Computed values

r2SCAN run on face-centered cubic Ir, (001)-plane biaxial strain: +3%, cell clamped out of plane finished: phonon-limited basal-plane resistivity at room temperature = 6.834 uOhm cm, c-axis resistivity due to electron-phonon scattering at room temperature = 7.087 uOhm cm, electron-phonon mass enhancement parameter λ = 0.551, mean free path le of conduction electrons at room temperature = 6.029 nm [expt.: unstrained Ir (Fm-3m): resistivity 5.3 μΩ cm (293 K), electron–phonon coupling constant 0.34 (by McMillan's formula); unstrained Ir (fcc, Fm-3m): resistivity 5.3 μΩ cm (273 K)]
PBEsol run on hcp Cd (space group P6_3/mmc, No. 194) finished: phonon-limited basal-plane resistivity at room temperature = 7.309 uOhm cm, c-axis resistivity due to electron-phonon scattering at room temperature = 8.861 uOhm cm, electron-phonon mass enhancement parameter λ = 0.426, mean free path le of conduction electrons at room temperature = 16.38 nm [expt.: resistivity 6.8 μΩ cm (in the basal plane, 298 K), resistivity 7.73 μΩ cm (along c, 273 K), electron–phonon coupling constant 0.38 (by McMillan's formula, inverted McMillan formula from Tc and the Debye temperature)]
PBEsol run on hcp Ag (space group P6_3/mmc, No. 194), initially HCP finished: phonon-limited basal-plane resistivity at room temperature = 2.046 uOhm cm, c-axis resistivity due to electron-phonon scattering at room temperature = 1.913 uOhm cm, electron-phonon mass enhancement parameter λ = 0.146, mean free path le of conduction electrons at room temperature = 43.82 nm [expt.: Ag (Fm-3m): resistivity 1.6 μΩ cm (300 K), electron–phonon coupling constant 0.1 (empirical, from tunnelling, Tc and specific heat); Ag (cubic, Fm-3m): resistivity 1.59 μΩ cm (293 K)]
PBEsol run on hexagonal Ni3N finished: phonon-limited basal-plane resistivity at room temperature = 40.24 uOhm cm, c-axis resistivity due to electron-phonon scattering at room temperature = 15.43 uOhm cm, electron-phonon mass enhancement parameter λ = 0.246, mean free path le of conduction electrons at room temperature = 6.408 nm [expt.: Ni3N (hexagonal, P6322): resistivity 75 μΩ cm]
PBEsol run on NaAu2 (space group P6/mmm, No. 191) finished: phonon-limited basal-plane resistivity at room temperature = 5.218 uOhm cm, c-axis resistivity due to electron-phonon scattering at room temperature = 2.314 uOhm cm, electron-phonon mass enhancement parameter λ = 0.186, mean free path le of conduction electrons at room temperature = 31.18 nm
PBEsol run on CuAl2-type Zr2Ni, in the Zr2Si lattice finished: phonon-limited basal-plane resistivity at room temperature = 89.25 uOhm cm, c-axis resistivity due to electron-phonon scattering at room temperature = 101.5 uOhm cm, electron-phonon mass enhancement parameter λ = 0.762, mean free path le of conduction electrons at room temperature = 1.852 nm
PBEsol run on WHfC2 (space group P-6m2) finished: phonon-limited basal-plane resistivity at room temperature = 46.97 uOhm cm, c-axis resistivity due to electron-phonon scattering at room temperature = 114.7 uOhm cm, electron-phonon mass enhancement parameter λ = 1.120, mean free path le of conduction electrons at room temperature = 1.876 nm
r2SCAN run on Ta2Si (space group P-3m1) finished: phonon-limited basal-plane resistivity at room temperature = 19.99 uOhm cm, c-axis resistivity due to electron-phonon scattering at room temperature = 28.20 uOhm cm, electron-phonon mass enhancement parameter λ = 0.363, mean free path le of conduction electrons at room temperature = 8.881 nm [expt.: Ta2Si (C16, I4/mcm): resistivity 124 μΩ cm; Ta2Si (I4/mcm): resistivity 124 μΩ cm (293 K)]
r2SCAN run on CuAl3 (space group I4/mmm, No. 139) finished: phonon-limited basal-plane resistivity at room temperature = 4.268 uOhm cm, c-axis resistivity due to electron-phonon scattering at room temperature = 4.850 uOhm cm, electron-phonon mass enhancement parameter λ = 0.419, mean free path le of conduction electrons at room temperature = 14.46 nm
r2SCAN run on rock-salt TiC (space group Fm-3m), +2.4% biaxial strain in the (001) plane, other dimensions held finished: phonon-limited basal-plane resistivity at room temperature = 15.76 uOhm cm, c-axis resistivity due to electron-phonon scattering at room temperature = 13.94 uOhm cm, electron-phonon mass enhancement parameter λ = 0.234, mean free path le of conduction electrons at room temperature = 18.09 nm [expt.: unstrained TiC (Fm-3m): resistivity 52 μΩ cm, resistivity 58.8 μΩ cm (298 K)]
PBEsol run on Ti2CGe MAX phase, +1.5% axial strain in the [0001] direction finished: phonon-limited basal-plane resistivity at room temperature = 14.79 uOhm cm, c-axis resistivity due to electron-phonon scattering at room temperature = 18.07 uOhm cm, electron-phonon mass enhancement parameter λ = 0.299, mean free path le of conduction electrons at room temperature = 9.002 nm [expt.: unstrained Ti2CGe (211 MAX phase, P63/mmc): resistivity 30 μΩ cm (300 K)]
r2SCAN run on ZrTiN2 (space group R3m, No. 160) finished: phonon-limited basal-plane resistivity at room temperature = 31.84 uOhm cm, c-axis resistivity due to electron-phonon scattering at room temperature = 39.40 uOhm cm, electron-phonon mass enhancement parameter λ = 0.603, mean free path le of conduction electrons at room temperature = 4.385 nm
PBEsol run on B2 TiRu (space group Pm-3m, No. 221), +0.5% equibiaxial strain in (001) finished: phonon-limited basal-plane resistivity at room temperature = 5.285 uOhm cm, c-axis resistivity due to electron-phonon scattering at room temperature = 5.270 uOhm cm, electron-phonon mass enhancement parameter λ = 0.140, mean free path le of conduction electrons at room temperature = 33.68 nm
PBEsol run on Ti2AlC MAX phase (space group P6_3/mmc, No. 194) finished: phonon-limited basal-plane resistivity at room temperature = 8.474 uOhm cm, c-axis resistivity due to electron-phonon scattering at room temperature = 33.42 uOhm cm, electron-phonon mass enhancement parameter λ = 0.153, mean free path le of conduction electrons at room temperature = 15.83 nm [expt.: resistivity 40 μΩ cm (ceramic), resistivity 23 μΩ cm (300 K)]
PBEsol run on sederholmite (NiSe) (remark: doubtful: the k-mesh, or the interpolation on it, may be too coarse) finished: phonon-limited basal-plane resistivity at room temperature = 30.56 uOhm cm, c-axis resistivity due to electron-phonon scattering at room temperature = 18.82 uOhm cm, electron-phonon mass enhancement parameter λ = 0.689, mean free path le of conduction electrons at room temperature = 4.156 nm
PBEsol run on famatinite (Cu3SbS4) (remark: doubtful) finished: phonon-limited basal-plane resistivity at room temperature = 68.34 uOhm cm, c-axis resistivity due to electron-phonon scattering at room temperature = 105.1 uOhm cm, electron-phonon mass enhancement parameter λ = 0.257, mean free path le of conduction electrons at room temperature = 6.685 nm
PBEsol run on Ti2InC (space group P6_3/mmc, No. 194), -1% equibiaxial strain in (0001) finished: phonon-limited basal-plane resistivity at room temperature = 8.427 uOhm cm, c-axis resistivity due to electron-phonon scattering at room temperature = 39.50 uOhm cm, electron-phonon mass enhancement parameter λ = 0.125, mean free path le of conduction electrons at room temperature = 18.69 nm [expt.: unstrained Ti2InC (P63/mmc): resistivity 20 μΩ cm (polycrystal, 295 K)]
r2SCAN run on α-Ta2C (space group P-3m1) finished: phonon-limited basal-plane resistivity at room temperature = 15.24 uOhm cm, c-axis resistivity due to electron-phonon scattering at room temperature = 12.04 uOhm cm, electron-phonon mass enhancement parameter λ = 0.195, mean free path le of conduction electrons at room temperature = 17.71 nm [expt.: resistivity 49 μΩ cm (293 K)]
PBEsol run on sudburyite (PdSb) (space group P6_3/mmc, No. 194) finished: phonon-limited basal-plane resistivity at room temperature = 13.87 uOhm cm, c-axis resistivity due to electron-phonon scattering at room temperature = 15.91 uOhm cm, mean free path le of conduction electrons at room temperature = 7.597 nm
r2SCAN run on rock-salt LaS (space group Fm-3m, No. 225), +1% equibiaxial strain in (001) finished: phonon-limited basal-plane resistivity at room temperature = 19.35 uOhm cm, c-axis resistivity due to electron-phonon scattering at room temperature = 17.68 uOhm cm, electron-phonon mass enhancement parameter λ = 0.442, mean free path le of conduction electrons at room temperature = 6.410 nm [expt.: unstrained LaS (NaCl type, Fm-3m): resistivity 30 μΩ cm]
PBEsol run on AlB2-type NbB2 finished: phonon-limited basal-plane resistivity at room temperature = 8.628 uOhm cm, c-axis resistivity due to electron-phonon scattering at room temperature = 8.404 uOhm cm, electron-phonon mass enhancement parameter λ = 0.687, mean free path le of conduction electrons at room temperature = 7.683 nm [expt.: resistivity 12 μΩ cm (295 K, handbook value), electron–phonon coupling constant 0.36 (polycrystal, by McMillan's formula, McMillan formula from calorimetric Tc and Debye temperature)]
PBEsol run on TiAl (space group P4/nmm, No. 129), superlattice, 2/2 stacking finished: phonon-limited basal-plane resistivity at room temperature = 45.35 uOhm cm, c-axis resistivity due to electron-phonon scattering at room temperature = 45.70 uOhm cm, electron-phonon mass enhancement parameter λ = 0.783, mean free path le of conduction electrons at room temperature = 2.919 nm [expt.: TiAl (P4/mmm): resistivity 31 μΩ cm (295 K); TiAl (phase not stated): resistivity 48.5 μΩ cm (fused sample)]
PBEsol run on ε-TaN (space group P-62m, No. 189), under 6 GPa pressure finished: phonon-limited basal-plane resistivity at room temperature = 9.992 uOhm cm, c-axis resistivity due to electron-phonon scattering at room temperature = 10.25 uOhm cm, electron-phonon mass enhancement parameter λ = 0.110, mean free path le of conduction electrons at room temperature = 35.49 nm [expt.: TaN (ε, P-62m) at ambient pressure: resistivity 128 μΩ cm]
PBEsol run on Hf2ZrCN2 (space group P3m1, No. 156) finished: phonon-limited basal-plane resistivity at room temperature = 12.84 uOhm cm, c-axis resistivity due to electron-phonon scattering at room temperature = 14.77 uOhm cm, mean free path le of conduction electrons at room temperature = 7.166 nm